Computed values

rhombohedral In4Rh2IrBa (10-10) in R-3m, 6.5 Å thick film
functional: HSE06 hybrid DFT
calculated band gap: 0.00 eV

monoclinic Hg2Cd5Zn3Se2Te8 in Pm
functional: r2SCAN meta-GGA
calculated band gap: 0.41 eV

tetragonal AlCoTi (100) in I4mm, 5.6 Å thick film
functional: HISS
calculated band gap: 0.00 eV

hexagonal AlYCO (11-20) in P63mc, 3.4 Å thick film
functional: HSE06 hybrid DFT
calculated band gap: 2.18 eV

PdSbF6 in Fm-3m, (001) surface, 4.2 Å film
functional: DFT (PBEsol)
calculated band gap: 0.00 eV

orthorhombic ordered Mg0.75Zn0.25O (100) in Imm2, 7.0 Å thick film
functional: DFT (PBEsol)
calculated band gap: 2.31 eV

CoPS in P21/c, (001) surface, 13.3 Å film
functional: DFT (PBEsol)
calculated band gap: 0.00 eV
observed: bulk CoPS (pyrite-type derivative, tetragonal): band gap 0.4 eV (298 K)

Mg5Y in P4/mmm, (101) surface, 6.7 Å film
functional: r2SCAN meta-GGA
calculated band gap: 0.00 eV

trigonal PdSeS in P3m1
functional: HSE06+D3(BJ)
calculated band gap: 0.00 eV
observed: PdSeS (PdS2 type): band gap 0.65 eV

Rh4Co in C2/m
functional: DFT-LDA
calculated band gap: 0.00 eV

cubic AlCuIrTi (110) in F-43m, 10.7 Å thick film
functional: HISS+SOC
calculated band gap: 0.00 eV

orthorhombic InSbSe3 in Cmc21, isolated sheet, 1L nanosheet
functional: HSE06+D3
calculated band gap: 0.93 eV
observed: bulk InSbSe3 (Pnma): band gap 0.92 eV (optical measurement)